Simulation summary

Crystal  Space group  System  Method  Remark  Result  lab value
Sn₃Hf₃P₅N₃  P-6, #174  -  GGA-PBEsol  -  formation energy per atom -0.3 eV per atom  -
AuSbAsCl  P3m1  at 4 GPa  PBE+D3(BJ)  -  mean density of states in a window of roughly ±0.4 eV centred on E_F 0.413 states/eV per atom  -
BiFeO2S  P4mm  -  r²SCAN+rVV10  not the ground state  theoretical electronic band gap 0.8 eV  -
Si₃C₂Ge  Cm, #8  pressurized to 6 GPa  GGA-PBE  -  mean density of states in a window of roughly ±0.4 eV centred on E_F 0.178 states/eV per atom  -
RuAl2  I4/mmm  -1% biaxial strain in the (001) plane  GGA-PBE  without LO-TO splitting  highest optical phonon frequency at Γ 441 1/cm  -
Sr₂ZrTiO₆  P4/mmm, #123  -  LAK  doubtful  m_h* (harmonic average over directions) 1.415 m_e  -
SrHfZn6Ge3  P-6  -  GGA-PBE  -  mean density of states in a window of roughly ±0.4 eV centred on E_F 0.248 states/eV per atom  -
CuAl₃  P4/mmm, #123  -  PET-OMAD-S (machine-learned potential)  -  θ_D from the mean sound velocity 418.4 K  -
tetradymite-type Sb₂SeTe₂  -  +1.5% biaxial strain parallel to (0001)  PBE+D3(BJ)  -  a 4.251 Å; unit cell dimension c 28.83 Å; D_calc 6.380 g cm⁻³; mean nearest-neighbour (NN) spacing 3.001 Å; shortest Sb–neighbor distance in the first coordination shell 2.999 Å; longest Sb–X distance (X = first-shell neighbor) 3.007 Å  unstrained Sb2SeTe2 (R-3m): a = 4.188, c = 29.937 Å (302 K, diffraction)
PbMnS₃  P6₃mc, #186  -  GGA-PBEsol  doubtful  mean density of states in a window of roughly ±0.2 eV centred on E_F 0.194 states/eV per atom; spin polarisation near the Fermi level -16.29 %  -
WMoS₄  P-6m2, #187  -1.5% biaxial strain parallel to (0001)  r2SCAN meta-GGA  -  theoretical lowest direct band-gap energy E_dir 1.857 eV  unstrained Mo0.5W0.5S2 (alloy, 2H, P63/mmc): smallest direct gap = 1.94 eV (80 K, reflectance spectroscopy)
InGa₂Al₃N₆  Pm, #6  -  revTPSS  doubtful: it includes the strain energy of another functional's geometry  formation energy per atom -0.8 eV per atom  -